Computed values

## InP, substitutional yttrium on the indium site (Y_{In}), 1 of 16 replaced
evGW@r2SCAN results
remark: doubtful: differences from other cells or methods may come from unequal k-meshes, smearings or other settings
calculated widest gap near the Fermi level: 1.393 eV
calculated gap between filled and empty levels: 1.393 eV
experimental value: undoped InP (F-43m): band gap = 1.3 eV (300 K)

## BaCa2ZnSe4 (Cmcm), neutral Ca-on-Zn antisite, 32-atom cell
DFT-HSE06 results
calculated widest gap near the Fermi level: 2.724 eV
calculated gap between filled and empty levels: 2.724 eV

## Cs3ClBr2 (P-3m1), neutral bromine-on-chlorine antisite (Br_{Cl}), 24-atom simulation cell
RS-DDH results
calculated widest gap near the Fermi level: 7.410 eV
calculated gap between filled and empty levels: 7.410 eV

## β-ZnMoO4
DFT (LDA) results
calculated widest gap near the Fermi level: 2.263 eV
calculated gap between filled and empty levels: 2.263 eV
experimental value: band gap = 3.17 eV (powder, diffuse reflectance)

## ordered GaP0.5As0.5 (Pmc21), neutral gallium vacancy (V_{Ga}) (site 3 of 4), 32-atom simulation cell
N12 results
calculated widest gap near the Fermi level: 0.845 eV
calculated gap between filled and empty levels: 0.000 eV
experimental value: undoped GaP0.5As0.5 (alloy, F-43m): band gap = 2.0 eV (300 K)

## NbVO5 (Pnma), substitutional hafnium on the vanadium site (Hf_{V}), 1 of 4 replaced
r2SCAN+D3(BJ)-ATM results
calculated widest gap near the Fermi level: 2.232 eV
calculated gap between filled and empty levels: 0.000 eV

## beta-BaZrF6, substitutional chlorine on the fluorine site (Cl_{F}) (3-fold site), 1 of 24 replaced
ωB97X results
calculated widest gap near the Fermi level: 12.23 eV
calculated gap between filled and empty levels: 12.23 eV

## SrPbHf2O6 (Imm2)
ωB97X results
calculated widest gap near the Fermi level: 9.424 eV
calculated gap between filled and empty levels: 9.424 eV

## Ga3Al3P5As (P2), substitutional zinc on the aluminum site (Zn_{Al}) (next to 1 As and 3 P), 1 of 6 replaced
r2SCAN+rVV10 results
calculated widest gap near the Fermi level: 1.516 eV
calculated gap between filled and empty levels: 0.000 eV

## fergusonite YNbO4 (C2/c)
r2SCAN+rVV10 results
calculated widest gap near the Fermi level: 4.122 eV
calculated gap between filled and empty levels: 4.122 eV
experimental value: optical gap = 4.4 eV (at an unstated temperature, from Tauc plots of transmittance, on a single crystal)

## Si35C33O2 (P3), dopants on mutually distant sites
DFT-HSE06 results
calculated widest gap near the Fermi level: 2.282 eV

## α-Mg2C3, substitutional silver on the magnesium site (Ag_{Mg}), 1 of 16 replaced
DFT-HSE06 results
calculated widest gap near the Fermi level: 1.647 eV
calculated gap between filled and empty levels: 0.430 eV
net spin moment of the cell: 1 μB
largest spin moment on one atom: 0.084 μB

## ordered BiSbSe1.5Te1.5, sheet
DFT-HSE06 results
calculated widest gap near the Fermi level: 0.838 eV
calculated gap between filled and empty levels: 0.838 eV

## Na2CoF2Cl2 (C2/m)
sX-LDA results
remark: doubtful
calculated widest gap near the Fermi level: 5.717 eV

## Cs2V5O13 (I4mm), S substituting for O (site 4 of 4), 1 in 26
HSEsol results
calculated widest gap near the Fermi level: 2.259 eV
calculated gap between filled and empty levels: 2.259 eV
net spin moment of the cell: 2 μB
largest spin moment on one atom: 0.709 μB

## Sr2Zn2Sb2O (P63/mmc)
LC-ωPBE results
calculated widest gap near the Fermi level: 5.259 eV
calculated gap between filled and empty levels: 5.259 eV

## ordered YSc1.5In0.5N3 (Pmmm), substitutional aluminum on the indium site (Al_{In}), 1 of 4 replaced
DD-RSH-CAM results
calculated widest gap near the Fermi level: 1.648 eV
calculated gap between filled and empty levels: 1.648 eV

## Ba2Lu2O5 (Ima2), substitutional selenium on the oxygen site (Se_{O}) (site 1 of 3), 1 of 20 replaced
TASK results
calculated widest gap near the Fermi level: 4.151 eV
calculated gap between filled and empty levels: 4.151 eV

## hexagonal GeSb4Te7, substitutional nickel on the germanium site (Ni_{Ge}), 1 of 4 replaced
r2SCAN0 results
calculated widest gap near the Fermi level: 1.025 eV
calculated gap between filled and empty levels: 1.025 eV
net spin moment of the cell: 2 μB
largest spin moment on one atom: 1.530 μB
experimental value: GeSb4Te7 (amorphous): optical gap = 0.5 eV (film, optical transmission)

## Ga7AlAs8 (P3m1), Se substituting for As (site 7 of 8), 12.5% Se
DFT-HSE06 results
calculated widest gap near the Fermi level: 0.297 eV
calculated gap between filled and empty levels: 0.000 eV

## LaPO4 (P21/c), substitutional chlorine on the oxygen site (Cl_{O}) (site 2 of 4), 1 of 16 replaced
optB88-vdW results
remark: doubtful
calculated widest gap near the Fermi level: 1.712 eV
experimental value: undoped LaPO4 (P21/c): optical gap = 8.0 eV (host exciton creation energy near 10 K)

## Mg7ZnO8 (Cm)
optB86b-vdW+U results
calculated widest gap near the Fermi level: 3.300 eV
calculated gap between filled and empty levels: 3.300 eV

## ordered AlP0.5Sb0.5 (R3m), substitutional germanium on the antimony site (Ge_{Sb}) (site 2 of 2), 1 of 8 replaced
DFT-HSE06 results
remark: doubtful
calculated widest gap near the Fermi level: 0.726 eV
net spin moment of the cell: 0.000 μB
largest spin moment on one atom: 0.000 μB

## Zn3Mo2O9 (P21/m), substitutional cadmium on the molybdenum site (Cd_{Mo}) (site 2 of 2), 1 of 4 replaced
PBE0-1/3 results
remark: doubtful
calculated widest gap near the Fermi level: 3.155 eV

## CsNa5Bi2 (P3m1)
revPBE0 results
calculated widest gap near the Fermi level: 0.948 eV
calculated gap between filled and empty levels: 0.948 eV

## Ga3Al3N5P (Cm), C substituting for N (site 1 of 5), 1 in 15
DFT-HSE06 results
calculated widest gap near the Fermi level: 0.782 eV
calculated gap between filled and empty levels: 0.000 eV

## NaC2O2 (P21/c)
PBEsol+D3 results
calculated widest gap near the Fermi level: 2.524 eV
calculated gap between filled and empty levels: 2.524 eV

## Y2V2O7 (C2/m)
DFT-r2SCAN results
calculated widest gap near the Fermi level: 2.512 eV
calculated gap between filled and empty levels: 0.430 eV

## RbSbS2 (P-1), neutral Rb vacancy (site 1 of 2), 32-atom cell
DFT-HSE06 results
calculated widest gap near the Fermi level: 1.668 eV
calculated gap between filled and empty levels: 0.694 eV
net spin moment of the cell: 1 μB
largest spin moment on one atom: 0.206 μB

## ordered SnS1.5Se0.5 (C2), substitutional tellurium on the sulfur site (Te_{S}) (site 2 of 2), 1 of 18 replaced
DFT-HSE06 results
calculated widest gap near the Fermi level: 2.410 eV
calculated gap between filled and empty levels: 2.410 eV

## wurtzite-stannite Cu2ZnGeS4 (Pmn21), substitutional tungsten on the zinc site (W_{Zn}), 1 of 4 replaced
DFT-r2SCAN results
calculated widest gap near the Fermi level: 0.288 eV
calculated gap between filled and empty levels: 0.288 eV
experimental value: undoped Cu2ZnGeS4 (orthorhombic, Pmn21): band gap = 2.1 eV

## SnGe6Si (I-4), C substituting for Ge (site 3 of 3), 1 in 24
evGW@r2SCAN results
remark: doubtful
calculated widest gap near the Fermi level: 0.577 eV
calculated gap between filled and empty levels: 0.577 eV